At the r2SCAN+rVV10 level, the (101̄2) hexagonal ZrBeSi surface (P6₃/mmc, hexagonal) shows a specific surface energy of 2.3 J m-2.

According to r2SCAN, orthorhombic Rb₂Zr₁₁NbTe₈ (Cmmm, orthorhombic) has a theoretical band gap of 0.0 eV.

At the PBEsol, at the ground state's structure level, Ca3Si2P2N8 (P-4) shows an estimated depth of the Ce³⁺ 5d level below the conduction band edge of 1.35 eV.

At the r2SCAN level, the (0001) surface of CaNi2Al4Si3 (P-3m1) (no spin) shows a specific surface energy of 1.1 J m-2.

According to r2SCAN, B2 ScRh has a formation energy of -1.1 eV/atom. Experiment gives it a formation enthalpy of -189 kJ/mol.

At the r2SCAN+rVV10 level, the (110) surface of half-Heusler MgPdSb (F-43m) shows a work function Φ of 4.5 eV.

At the the study of doping limits (r2SCAN, against HSE06's band edges) level, monoclinic SbO(PO₄) (C2/c, monoclinic) shows a p-type dopability limit above the valence band edge of 1.18 eV and an n-type doping limit (E_CBM − EF) of -0.85 eV.

At the VASP (HSE06, coarse mesh) level, GaIn₃As₃P (strain: +0.5%) shows a log10 of the direct hole Auger coefficient Cp of -28.22 cm⁶/s and an energy offset of the lowest satellite valley (X or L) of 0.532 eV.

At the r2SCAN+rVV10 level, Mn2OF2 (P-3m1) shows a theoretical minimum direct band gap of 2.38 eV.

At the r2SCAN+rVV10 level, brannerite-type cadmium metavanadate (C2/m, monoclinic) shows a density of 4.89 g/cc, a signed distance to the hull of all other phases (positive above) of -25 meV per atom and a cohesive energy (E_coh) of 5.49 eV/atom. In the lab, it shows a density of 4280 kg/m³.

According to r2SCAN+rVV10, the (213) surface of Mg(NH2)2 (I-42d) (remark: may be polar) has a specific surface energy of 0.6 J m-2.

At the r2SCAN+rVV10 level, SnGeSeS (P21/m) shows a formation energy of -0.4 eV/atom.